First-principles data

The (11-20) facet of ordered Ba₀.₅Ca₀.₅PtGa in P-3m1, No. 164 (film thickness 6.6 Å) was studied in DFT-PBEsol, where its computed bandgap energy equals 0.00 eV.
Within HSE12, the (100) facet of NaNiO₂ in Pmmn, No. 59 (film thickness 4.2 Å) is found to have a computed bandgap energy of 2.04 eV.
Within DFT-HSE06, the (100) facet of Ca₂CdSbBi in Cmc2₁, No. 36 (film thickness 7.0 Å) is found to have a computed bandgap energy of 0.50 eV.
Within LC-ωPBE, YAlN₂ in P4/mmm, No. 123 is found to have a computed bandgap energy of 6.67 eV.
A (11-20) film of Sc2SiS (about 7 Å thick ({110} on the underlying cubic axes), with Y for the outermost Sc) was studied in DFT-HSE06, where its computed bandgap energy equals 0.00 eV.
The (001) surface of TaIr in Pmma (14.4 Å film) was studied in DFT-PBEsol, where its computed bandgap energy equals 0.00 eV.
Within DFT-HSE06, Sr₃RuC₄ in C2/m, No. 12 is found to have a computed bandgap energy of 0.00 eV.
LaY3Ru4Pb4Si4 in Cm was studied in DFT-HSE06, where its computed bandgap energy equals 0.00 eV.
Within DFT-PBEsol, Ca₂PF in Pmmn, No. 59 is found to have a computed bandgap energy of 0.99 eV.
Within DFT-HSE06, the (110) surface of Mg2RhAu in P4/mmm (11.4 Å film) is found to have a computed bandgap energy of 0.00 eV.
InGa₃Al₂N₆ in C2, No. 5 was studied in DFT-r2SCAN, where its computed bandgap energy equals 2.29 eV.
Within DFT-r2SCAN, the (001) facet of NbSi in P2₁3, No. 198 (film thickness 7.5 Å) is found to have a computed bandgap energy of 0.00 eV.
Within DFT-HSE06, the (10-10) facet of Mg₅Zn in R32, No. 155 (film thickness 6.2 Å) is found to have a computed bandgap energy of 0.00 eV.
The (010) surface of HfNbTi2C4 in Cm (4.7 Å film) was studied in DFT-HSE06, where its computed bandgap energy equals 0.00 eV.
Within DFT-HSE06, the (10-10) facet of Eu₂PBr in R-3m, No. 166 (film thickness 3.6 Å) is found to have a computed bandgap energy of 0.00 eV.
Within SCAN+rVV10, the (110) surface of Sc4FeAl3 in P4/mmm (9.1 Å film) is found to have a computed bandgap energy of 0.00 eV.
The (11-20) facet of Be₂Zn₃Se₅ in R3m, No. 160 (film thickness 5.8 Å) was studied in sX-LDA, where its computed bandgap energy equals 2.68 eV.
The (110) facet of PdAu₂Sn₄ in C2/m, No. 12 (film thickness 11.7 Å) was studied in vdW-DF3-opt1, where its computed bandgap energy equals 0.00 eV.
The (100) facet of orthorhombic CdSnO₃ (film thickness 5.6 Å) was studied in HSEsol, where its computed bandgap energy equals 2.37 eV. Experimentally, bulk CdSnO3 (Pnma) has a band gap of 3.0 eV (powder).
B2 ErZn in Pm-3m, No. 221 was studied in DFT-PBEsol, where its computed bandgap energy equals 0.00 eV.
Within DFT-HSE06, the (100) facet of BeZn₃Te₄ in I-42m, No. 121 (film thickness 6.0 Å) is found to have a computed bandgap energy of 1.37 eV.
LaInZnTeSe₂ in Pm, No. 6 was studied in mBJ, where its computed bandgap energy equals 1.33 eV.
NaScAsPO₇ in P1, No. 1 was studied in DFT-HSE06, where its computed bandgap energy equals 6.29 eV.
Within DFT-HSE06, the (010) surface of ScInN2 in Pmc21 (18.3 Å film) is found to have a computed bandgap energy of 2.20 eV.